DFT results

WC gives fcc Pb a bulk modulus of 45 GPa. As measured, it has a bulk modulus of 45.8 GPa (cast).
PBEsol gives B2 HfRu [Pm3̄m] a bulk modulus of 217 GPa.
PBEsol predicts that NbP [P6̄m2] has a bulk modulus of 200 GPa. When NbP (I41md) is measured, the bulk modulus is 207 GPa (synchrotron XRD in a diamond anvil cell).
PET-MAD-S 1.6 (machine-learned potential) gives Pt₄YLaSi₄ [P4mm] a bulk modulus of 137 GPa.